NH4TlCl4 (I41/a): calculated and measured properties

Volume. Calculations give 18.49 Å³/atom with r2SCAN+rVV10. Measurements give 19.23 Å³/atom (diffraction).